α-Zr
functional: DFT-PBEsol
atomic volume: 22 A^3/atom
observed: volume = 23.28 Å³/atom (diffraction)

SnGe in Imm2, uniaxial strain ε = +2.4% along [010]
functional: revPBE
atomic volume: 32 A^3/atom

SiO₂ in C2
functional: MACE-MPA-0 (machine-learned potential)
atomic volume: 18 A^3/atom
observed: SiO2 (P3221): volume = 12.56 Å³/atom (diffraction)

Ge3N2 in R3m
functional: DFT-PBEsol
atomic volume: 13 A^3/atom

hcp Ag in P63/mmc, -1% biaxial strain in the (0001) plane
functional: SCC-DFTB (tight binding)
atomic volume: 19 A^3/atom
observed: unstrained Ag (P63/mmc): volume = 17.81 Å³/atom (diffraction)

ReNbB in Fmmm, uniaxial strain ε = +1.5% along [001]
functional: SevenNet-l3i5 (machine-learned potential)
atomic volume: 13 A^3/atom

B2 CsF
functional: DFT (LDA)
atomic volume: 22 A^3/atom
observed: CsF (Fm-3m): volume = 27.11 Å³/atom (diffraction)

In₂NAs in Pmn2₁, +3.6% (001) biaxial strain
functional: DFT-PBE
atomic volume: 23 A^3/atom

Sn₂NCl in P4̄m2
functional: PET-OMat-S (machine-learned potential)
atomic volume: 22 A^3/atom

HfO2 in Pbcn
functional: DFT-PBEsol
atomic volume: 12 A^3/atom
observed: HfO2 (P21/c): volume = 11.53 Å³/atom (diffraction)

SnSi₃ in P3m1
functional: DFT (LDA)
atomic volume: 23 A^3/atom

ZrSiO₄ in R3̄m
functional: DFT (LDA)
atomic volume: 9 A^3/atom
observed: ZrSiO4 (I41/amd): volume = 10.97 Å³/atom (diffraction)

GeGa₄Te₇ in P3̄m1
functional: DFT (LDA)
atomic volume: 25 A^3/atom

GeSi₇ in R3m, -0.75% (0001) biaxial strain
functional: MACE-MPA-0 (machine-learned potential)
atomic volume: 21 A^3/atom

Sn4SiGe3 in Pm
functional: GFN1-xTB (tight binding)
atomic volume: 28 A^3/atom

B₂NP in R3m, +1% (0001) biaxial strain
functional: DFT-PBE
atomic volume: 9 A^3/atom

AlGaCu in Fmmm
functional: DFT-PBEsol
atomic volume: 15 A^3/atom

ZrSi₅C₆ in P3m1
functional: DFT (LDA)
atomic volume: 11 A^3/atom

Ti₃HfSi₄ in Pm, +2% (001) biaxial strain
functional: MACE-MPA-0 (machine-learned potential)
atomic volume: 16 A^3/atom

TiCe₂O₆ in P3̄m1
functional: DFT-PBEsol
atomic volume: 12 A^3/atom

Ti₄GeSi₇ in C2, uniaxial strain ε = -2.4% along [010]
functional: DFT-PBEsol
atomic volume: 14 A^3/atom

In₃P₂As in P3m1
functional: PET-OMat-S (machine-learned potential)
atomic volume: 27 A^3/atom

Fe₁₇TbTm in R3m
functional: DFT-PBE
atomic volume: 13 A^3/atom

Nb₂O₅ in I4/mmm
functional: r2SCAN+rVV10
atomic volume: 19 A^3/atom
observed: Nb2O5 (C2/c): volume = 11.91 Å³/atom (diffraction)